Simulation summary

Calculations on the (100) facet of Co1 Fe1 Rh2 (space group I4̄m2, no. 119) (7.3 Å thick film) with DFT (PBEsol) yield a γ_surf of 2.75 J/m2. With r2SCAN+D3(BJ), we obtain for Se6 Sn1 Ta1 Zr1 (space group Cm, no. 8) a near-Fermi-level density of states (DOS, window half-width ≈ 0.2 eV) of 0.240 states/eV per atom. Calculations on As1 Ga3 N1 Sb1 (space group Imm2, no. 44) with PET-OMat-S (machine-learned potential) yield an E_f of 0.00 eV per atom. Calculations on the (001) surface of Fe6AlSi5 (space group Immm) (11.7 Å film) with DFT-LDA yield a near-Fermi-level density of states (DOS, window half-width ≈ 0.2 eV) of 0.742 states/eV per atom. With r2SCAN meta-GGA, we obtain for Al1 Fe3 Si2 (space group P4/mmm, no. 123) a near-Fermi-level density of states (DOS, window half-width ≈ 0.2 eV) of 0.547 states/eV per atom. With PBE0@PBE, we obtain for a Na atom occupying a K lattice site (Na_K) in potassium hydride (space group Fm3̄m, no. 225) (site fraction 1/16) a calculated maximum gap around the Fermi energy of 4.935 eV and a calculated electronic gap between occupied and empty levels of 4.935 eV. Calculations on a Sb atom occupying a Si lattice site (Sb_Si) in Hf5 Si3 (space group P6₃/mcm, no. 193) (site fraction 1/12) with HSE06 hybrid DFT yield a near-Fermi-level density of states (DOS, window half-width ≈ 0.4 eV) of 0.383 states/eV per atom. With HSE06 hybrid DFT, we obtain for the (010) surface of CuGaSTe (space group Cc) (4.0 Å film) an electron affinity (EA) of 3.16 eV. With DFT (PBEsol), we obtain for ordered GaP₀.₅As₀.₅ (space group Cm, no. 8) (+2% biaxial strain in the (010) plane ({110} of the parent cubic lattice)) a cell parameter a of 13.26 Å, a cell parameter along the b axis of 3.884 Å and a c-axis lattice parameter of 6.930 Å. With HSEsol, we obtain for Be2 Cd1 S1 Se4 Zn2 (space group Imm2, no. 44) (remark: doubtful: it includes the strain energy of another functional's geometry) an excess enthalpy over a mechanical mixture of Imm2 Be₂Cd₃SSe₄ and Imm2 Be₂Zn₃SSe₄ of 6.393 meV/atom. Calculations on F substituting for O (site 4 of 6) in ZrW2O8 (space group Pmn21) (1 in 32) with vdW-DF-cx (remark: doubtful: it includes the strain energy of another functional's geometry) yield a substitution energy of 0.10 eV. Calculations on an As atom occupying a Sb lattice site (As_Sb) in ordered Ga₀.₅Al₀.₅Sb (space group C222, no. 21) (site fraction 1/16) with HSE06 hybrid DFT (remark: doubtful: it includes the strain energy of another functional's geometry) yield a substitution energy of -0.08 eV. With DFT (PBEsol), we obtain for a neutral Ir-on-Co antisite (Ir_Co) (next to 12 Co) in Co7 Ir1 (space group Fm3̄m, no. 225) (32-atom simulation cell, Ir-rich chemical potentials) an energy of formation of 0.27 eV. Calculations on a P atom occupying a C lattice site (P_C) (next to 3 H) in H₆NC₂OCl (space group P2₁/m, no. 11) (site fraction 1/8) with rVV10 yield a cell spin magnetic moment of 1 Bohr magnetons and a maximum spin magnetic moment on a single atom of 0.169 Bohr magnetons. With DFT-LDA, we obtain for a neutral Ti-on-Li antisite (Ti_Li) in Li1 O6 Ti3 (space group R3, no. 146) (40-site supercell) a near-Fermi-level density of states (DOS, window half-width ≈ 0.4 eV) of 0.478 states/eV per atom, a cell spin magnetic moment of 0.001 Bohr magnetons and a maximum spin magnetic moment on a single atom of 0.001 Bohr magnetons. Calculations on the (100) facet of Pt1 Ti2 (space group I4/mmm, no. 139) (9.4 Å thick film) with r2SCAN+SOC yield a γ_surf of 2.40 J/m2. Calculations on Cu2 Ge1 Mn1 (space group Cmcm, no. 63) with SevenNet-0 (machine-learned potential) yield an average volume per atom of 12.9 Å³/atom. Calculations on lead telluride (space group Cmcm, no. 63) with DFT (PBEsol) yield a calculated electronic gap between occupied and empty levels of 0.000 eV. With PBEsol+DMFT, we obtain for the (101̄0) facet of Ge1 Mn3 Sc2 (space group P6₃/mmc, no. 194) (8.5 Å thick film) a largest long-lived d-shell local moment in the paramagnetic state of 3.212 Bohr magnetons and a maximum instantaneous local moment of a d shell of 3.410 Bohr magnetons. With HISS, we obtain for a Sc atom occupying an Ac lattice site (Sc_Ac) in Ac1 H1 O2 (space group P2₁, no. 4) (site fraction 1/8) (remark: doubtful: the cell isn't fully relaxed) a calculated maximum gap around the Fermi energy of 5.739 eV and a calculated electronic gap between occupied and empty levels of 5.739 eV. Calculations on the neutral Si vacancy (V_Si) (3-fold site) in Cu4 Sc3 Si4 (space group C2/m, no. 12) (33-site supercell) with DFT-LDA yield a near-Fermi-level density of states (DOS, window half-width ≈ 0.4 eV) of 0.368 states/eV per atom. Calculations on the (111) facet of L12 AgCu₃ (4.3 Å thick film) with r2SCAN meta-GGA yield a nearest-neighbor distance averaged over all atoms of 2.532 Å, a height difference between the highest and lowest nuclei in the film of 2.590 Å and a minimum interatomic distance of 2.491 Å. With DFT (PBEsol), we obtain for Al4 As5 Ga1 In3 Sb3 (space group Pm, no. 6) an E_f of -0.20 eV per atom. Calculations on the (100) facet of Hg4 Mg1 S1 Te4 (space group Imm2, no. 44) (9.1 Å thick film) with optB86b-vdW yield an electron affinity (EA) of 4.73 eV. Calculations on the (112̄0) facet of Ag1 Te6 Ti3 (space group R3̄, no. 148) (9.8 Å thick film) with HSEsol yield a near-Fermi-level density of states (DOS, window half-width ≈ 0.2 eV) of 0.281 states/eV per atom. With AM05, we obtain for a neutral Ga-on-Os antisite in OsGa2 (space group Fddd) (36-atom cell, Ga-rich) (remark: doubtful: it includes the strain energy of another functional's geometry) an energy of formation of 2.29 eV. With HSE06 hybrid DFT, we obtain for Cu1 O8 P2 Sr2 (space group C2/m, no. 12) (remark: not the ground state) a cell parameter a of 11.55 Å, a cell parameter along the b axis of 5.088 Å, a c-axis lattice parameter of 6.621 Å, a mass density of 3.817 g/cm^3, a nearest-neighbor distance averaged over all atoms of 1.710 Å and an interaxial angle β in the conventional cell of 106.5 degrees. When it is measured, a = 11.51, b = 5.07, c = 6.57 Å (on the paper's own axes). With vdW-DF-cx, we obtain for Li substituting for In in delafossite AgInO2 (space group R-3m) (1 in 7) (remark: doubtful: it includes the strain energy of another functional's geometry) a substitution energy of 2.17 eV. Calculations on Cu1 Mn1 Se2 Tl1 (space group I4̄m2, no. 119) with HISS (remark: not the ground state) yield a calculated maximum gap around the Fermi energy of 1.722 eV, a calculated electronic gap between occupied and empty levels of 1.722 eV and a maximum spin magnetic moment on a single atom of 4.540 Bohr magnetons. With WC, we obtain for Co2 La6 N1 (space group C2/m, no. 12) a near-Fermi-level density of states (DOS, window half-width ≈ 0.2 eV) of 1.038 states/eV per atom. With r2SCAN+rVV10, we obtain for Rb substituting for Ba (8-fold site) in Ba4IrO6 (space group R-3c) (1 in 16) (remark: doubtful: it includes the strain energy of another functional's geometry) a substitution energy of 2.71 eV. Calculations on strontium stannate (space group C222₁, no. 20) with GW (G0W0@r2SCAN) yield a calculated maximum gap around the Fermi energy of 4.024 eV and a calculated electronic gap between occupied and empty levels of 4.024 eV. Experiment gives SrSnO3 (Pnma) a band gap of 4.16 eV.